| formula | symmetry | case | method | remark | result | lab value |
|---|---|---|---|---|---|---|
| KCu3TiSe4 | P-43m, no. 215 | - | hybrid DFT (HSE06) | - | formation energy -0.8 eV/atom | - |
| 1T-MoS2 | - | - | vdW-DF3-opt2 | - | cell volume per atom 17 Å^3/atom | MoS2 (R3m): volume 17.73 Å³/atom (diffraction) |
| Ga2Te3 | Cc, no. 9 | (110) face | r2SCAN+rVV10 | may be polar | surface energy 0.5 J m⁻² | - |
| Tl4As2S5 | Cm, no. 8 | start: r²SCAN | GW (G0W0@r2SCAN) | - | computed band gap 1.8 eV | - |
| Bi3GaO6 | Cmc21, no. 36 | (110) face | DFT (r2SCAN) | - | ionisation energy 5.6 eV | - |
| ZnHfN2 | P3m1, no. 156 | - | Boltzmann equation in r2SCAN | - | fraction of the phonon thermal conductivity carried by interband tunneling at 300 K (r2SCAN BTE) 2.48 %; κ_ph anisotropy ratio (max/min, 300 K, r2SCAN-BTE) 1.35; smallest principal value of the lattice thermal conductivity tensor at 300 K from the Boltzmann transport equation with r²SCAN 6.99 W/mK; mean relative phonon linewidth at 300 K (BTE, r2SCAN) 3.32 %; average κ_L (r2SCAN, 300 K) 8.64 W/mK | - |
| Fe3Pd8 | C2/m | - | DFT (r2SCAN) | - | net magnetization 1.1 μ_B/atom | - |
| stannite-type Cu2HgGeTe4 | - | - | r2SCAN+rVV10 | - | ρ 6.71 g/cm^3; energy above the lowest-energy combination of other phases 1 meV per atom; cohesive energy per atom 3.01 eV/atom; DOS(E_F) 0.03 per eV per atom | density 6.783 g/cm³ (stannite, 300 K, X-ray) |
| Lu2NiMnO6 | P21/c | temperature: 300, mass of: O, mass: 4.0 | Boltzmann equation in r2SCAN+U, with O's mass set to 4 | without scattering by spins | κ_lat,b(300 K) from r²SCAN+U BTE calculations with the mass of one atomic species changed 12.73 W/mK; phonon thermal conductivity in the c direction at 300 K from the BTE with r2SCAN+U force constants and an artificial mass for one element 10.46 W/mK | - |
| Y2CuSe | R-3m | - | r2SCAN+rVV10 | - | modulus of rigidity 36 GPa; elastic modulus (E) 92 GPa | - |
| MgZrO3 | R3c | - | r2SCANh | without LO-TO splitting | highest-frequency Γ mode without LO–TO splitting 751 cm-1 | - |
| chalcopyrite CuGaTe2 | I-42d | - | hybrid DFT (HSE06) | - | phonon thermal conductivity along a at 300 K from the BTE with HSE06 force constants 9.78 W/mK; lattice thermal conductivity along the b axis at 300 K from the Boltzmann transport equation with HSE06 9.78 W/mK; c-axis lattice thermal conductivity at 300 K from the Boltzmann transport equation with HSE06 10.24 W/mK; Λ at κ_cum/κ_L = 0.5 (HSE06 phonon BTE, 300 K) 159.7 nm; mean lattice contribution to the thermal conductivity at 300 K with all elements monoisotopic (Boltzmann equation, HSE06) 10.11 W/mK; τ_4ph⁻¹/τ_tot⁻¹ for heat-carrying phonons at T = 300 K (HSE06, Boltzmann equation) 15.1 % | thermal conductivity 0.064 W/(cm K) (chalcopyrite) |